DFT (LDA) run on Co2B (space group I4/mcm) finished: lattice constant a = 4.862 Å, unit cell dimension c = 4.123 Å; vs experiment: a = 5.015, c = 4.22 Å (tetragonal)
HSE06+D3 run on Fe3Al2Si3O12 (space group Ia-3d) (remark: D3 may have made this false) finished: lattice constant a = 11.434 Å; vs experiment: a = 11.526 Å (almandine)
BLYP run on BN (space group F-43m, No. 216) finished: lattice constant a = 3.647 Å; vs experiment: a = 3.616 Å (cubic, 300 K)
MS2 run on B2 ScAl (space group Pm-3m) finished: lattice constant a = 3.352 Å; vs experiment: a = 3.388 Å
BLYP run on Na2SO3 (space group P-3, No. 147) finished: lattice constant a = 5.564 Å, unit cell dimension c = 6.332 Å; vs experiment: a = 5.459, c = 6.165 Å
DFT (r2SCAN) run on tetragonal BaC2 (space group I4/mmm) finished: lattice constant a = 4.378 Å, unit cell dimension c = 7.243 Å; vs experiment: a = 4.4, c = 7.04 Å (CaC2 type)
B3LYP run on hcp Cd (space group P63/mmc, No. 194) finished: lattice constant a = 3.044 Å, unit cell dimension c = 6.108 Å; vs experiment: a = 2.97 Å (hcp)
HSEsol run on Cs2SnI6 (space group Fm-3m) finished: lattice constant a = 11.615 Å; vs experiment: a = 11.642 Å (cubic K2PtCl6 type, 300 K, powder XRD)